Calculations on Al2InScO6 (R3) with GGA-PBEsol yield a mean electronic relative permittivity of 4.127, a long-wavelength refractive index (mean over directions) of 2.031 and a birefringence (extraordinary less ordinary index) of -0.017. Calculations on a neutral H interstitial defect in Nb2CN (P3m1) (simulation box of 36 atoms) with r²SCAN yield a largest shift of a host atom of 0.123 Å. Calculations on Mn2ZnAl (P4/mmm) with revPBE yield a density of states within about 0.2 eV of the Fermi level of 0.669 states/eV per atom, a mean Fermi velocity of 3.748 10⁵ m/s, a spin polarisation near the Fermi level of -49.23 % and a largest spin moment on one atom of 2.587 μB. Calculations on a (100)-oriented surface of SnNiAg2 (P4/nmm) (4.2-Å-thick slab) with GGA-PBE yield a work function of 4.07 eV. Calculations on a 2D sheet of ordered MgBr0.5Cl1.5 (C2/m) (2 ML) with r2SCAN+rVV10 yield an electron affinity of 1.96 eV. Calculations on ordered Al0.25In0.5Ga0.25P (Pm) with r²SCAN yield a shear modulus (Hill average) of 42.16 GPa, a Young's modulus (Hill average) of 107.1 GPa, an energy of mixing from In3GaP4 and Al3GaP4 in the Pm structure of -1.629 meV/atom, a Poisson's ratio (Hill average) of 0.270, a Vickers hardness (empirical estimate) of 6.367 GPa and a longitudinal speed of sound in a polycrystal of 5.732 km/s. With PET-MAD-S 1.6 (machine-learned potential), we obtain for a (010)-oriented surface of PdPtGeSi (Pmc21) (6.1-Å-thick slab) a surface energy of 1.60 J/m². With GGA-PBEsol, we obtain for TiGeN2O (Cm) a mean electronic relative permittivity of 5.864 and a long-wavelength refractive index (mean over directions) of 2.422. Calculations on Bi2O2Se (I4/mmm) with LDA (remark: doubtful: it includes the strain energy of another functional's geometry) yield a formation energy of -1.21 eV per atom. Measurements on it find a formation enthalpy of -437.7 kJ/mol (298 K, temperature dependence of measured decomposition pressure). Calculations on AgCu6 (C2/m) with PET-OMAD-S (machine-learned potential) yield a formation energy of 0.05 eV per atom. Calculations on a (110)-oriented surface of InCdAg (Fmmm) (9.3-Å-thick slab) with AM05 yield a work function of 3.99 eV. With PBE0@PBE, we obtain for a 2D sheet of ordered W0.5Mo0.5S1.5Te0.5 (Pm) (1-layer) a calculated band gap of 2.77 eV. With GGA-PBE, we obtain for the (001) surface of rock-salt NbC (Fm-3m) (9.0 Å film) a surface energy of 1.43 J/m². When NbC (Fm-3m) is measured, the mean surface energy is 2.35 J/m². Calculations on K2TaSbO6 (Fm-3m) with GGA-PBEsol yield a lattice constant a of 7.951 Å. With PET-OMat-S+D3(BJ) (machine-learned potential), we obtain for rock-salt SrS (Fm-3m) a volume of 26.9 Å³ per atom. When it is measured, the volume is 27.26 Å³/atom (diffraction). Calculations on CSi3 (P3m1) with LAK yield a density of states within about 0.4 eV of the Fermi level of 0.155 states/eV per atom. Calculations on Hf2ZrAl (Pmm2) with LDA yield a density of states within about 0.4 eV of the Fermi level of 0.932 states/eV per atom. With SevenNet-l3i5+D3(BJ) (machine-learned potential), we obtain for wolframite-type ScTaO4 (P2/c) a volume of 11.8 Å³ per atom. Calculations on a neutral Sn-on-Cd antisite in CdSn2Te3 (P-3m1) (24-atom cell) with GGA-PBE (remark: doubtful) yield a density of states within about 0.4 eV of the Fermi level of 0.189 states/eV per atom. Calculations on ordered PbTe0.5S0.5 (P4/mmm) with GGA-PBEsol yield a density of 7.996 g/cm³, a mean distance to the nearest neighbour of 3.098 Å, a mean distance from Te to its 6 nearest neighbours of 3.100 Å and a mean distance from S to its 6 nearest neighbours of 3.100 Å. With GGA-PBEsol, we obtain for a (110)-oriented film of AlSb (film thickness ~9 Å) a lattice constant a of 4.353 Å, a lattice constant b of 6.155 Å, a mean distance to the nearest neighbour of 2.658 Å and a height between the outermost atoms of 7.152 Å. Calculations on Sc substituting for Y in A-type Y2O3 (P-3m1) (1 in 18) with PET-OMAD-S+D3(BJ) (machine-learned potential) yield a substitution energy of 0.39 eV. With r²SCAN, we obtain for rock-salt NiO (remark: not the ground state) a density of states within about 0.4 eV of the Fermi level of 0.036 states/eV per atom and a spin polarisation near the Fermi level of 8.58 %. Calculations on PbCsBr2Cl (P4/mmm) with LDA yield a volume of 37.1 Å³ per atom. Calculations on L12 Ni3Ti (Pm-3m) with GGA-PBEsol yield a formation energy of -0.50 eV per atom. As measured, Ni3Ti (hexagonal, P63/mmc) has a formation enthalpy of -139.3 kJ/mol (298 K). With rev-vdW-DF2, we obtain for a (100)-oriented surface of MgNaAs (P4/nmm) (10.9-Å-thick slab) a calculated band gap of 0.72 eV. With LDA, we obtain for a neutral Se-on-Sn antisite (next to 5 S and 1 Se) in Zr2Sn2S5Se3 (Cm) (24-atom cell) a calculated gap between filled and empty levels of 0.000 eV. Calculations on ZnO with HSE06@PBE yield a calculated band gap of 2.45 eV. Experimentally, it has a band gap of 3.2 eV (bulk). Calculations on a neutral Te interstitial in Ge2Sc2Te5 (P-3m1) (36-atom supercell, elemental reference states) with rVV10 yield a formation energy of 2.27 eV. With GGA-PBE, we obtain for PtNiGeSi (Pmc21) a density of states within about 0.2 eV of the Fermi level of 0.259 states/eV per atom. Calculations on substitutional Sb on the W site in VWS2Se2 (P3m1) (sublattice concentration 1/4) with HSE yield a net spin moment of the cell of 3.062 μB and a largest spin moment on one atom of 1.120 μB. Calculations on a (11-20)-oriented surface of ordered Cd0.5Hg0.5Se0.5Te0.5 (R3m) (4.5-Å-thick slab) with r²SCAN (remark: doubtful: it includes the strain energy of another functional's geometry) yield a surface energy of 0.18 J/m².